Calculated properties

When trigonal Na2PtC6N6 (No. 162) (+1.5% biaxial strain in the (0001) plane) is calculated with r²SCAN, the atomic volume is 17.1 Å³ per atom.
We ran PET-OMAD-S (machine-learned potential) on orthorhombic ordered Mg0.25Cd0.75S0.5Se0.5 (No. 42) and found that its Voigt–Reuss–Hill shear modulus is 15.05 GPa, its VRH Young's modulus is 41.29 GPa, its ν_VRH is 0.372, its longitudinal wave speed cL in a polycrystal is 3.965 km s⁻¹, its transverse elastic wave velocity in the polycrystal is 1.791 km s⁻¹ and its Debye temperature from elastic wave velocities is 203.4 K.
We ran HSE06 on tetragonal Na2HCl (No. 123) and found that its atomic volume is 19.7 Å³ per atom.
When wurtzite HgTe (No. 186) is calculated with GGA-PBEsol, the total energy with respect to the P63/mmc structure is -141.4 meV/atom.
We ran GGA-PBEsol on tetragonal MgAg2HfSe4 (No. 82) and found that its formation energy from the elements is -0.70 eV per atom.
We ran r²SCAN on hexagonal Sc3CuSiS7 (No. 173) (+1.12% shear strain between [1-100] and [11-20]) and found that its E_strain is 0.309 meV/atom and its τ is 0.444 GPa.
We ran SOGGA on monoclinic Cd4Cu2S5O (No. 12) and found that its near-Fermi-level density of states (DOS, window half-width ≈ 0.4 eV) is 0.251 states/eV per atom.
When rhombohedral Co4Cu3 (No. 166) is calculated with GGA-PBEsol, the near-Fermi-level density of states (DOS, window half-width ≈ 0.2 eV) is 0.691 states/eV per atom, the spin polarisation near the Fermi level is -52.63 % and the max. atomic spin moment ms is 1.628 μ_B.
We ran MACE-MPA-0 (machine-learned potential) on triclinic CoNi2Sn8 (No. 2) and found that its formation energy from the elements is -0.05 eV per atom.
We ran r²SCAN on monoclinic ScAg2AsS4 (No. 10) and found that its average distance from the As site to its 6 nearest neighbors is 2.593 angstrom.
We ran GGA-PBEsol on tetragonal Mg4MnPd5 (No. 123) (remark: not the ground state) and found that its compression modulus is 113 GPa.
We ran GW (G0W0@HSE06) on Li2HgGeS2Se2 (Fmm2) (-1% biaxial strain in the (001) plane) and found that its computed Eg^dir is 2.873 eV.
We ran PET-OMAD-S (machine-learned potential) on orthorhombic Pd2B (No. 58) (at 4 GPa) and found that its atomic volume is 12.2 Å³ per atom. In experiments on Pd2B (Pnnm) at ambient pressure, the volume is 12.47 Å³/atom (diffraction).
When orthorhombic ScPtAuCu (No. 47) is calculated with GGA-PBEsol, the atomic volume is 15.6 Å³ per atom.
We ran GGA-PBEsol on tetragonal HfV2WO10 (No. 75) and found that its atomic volume is 13.5 Å³ per atom.
We ran r²SCAN on tetragonal PbSn2ZnSe4 (No. 99) and found that its near-Fermi-level density of states (DOS, window half-width ≈ 0.2 eV) is 0.062 states/eV per atom.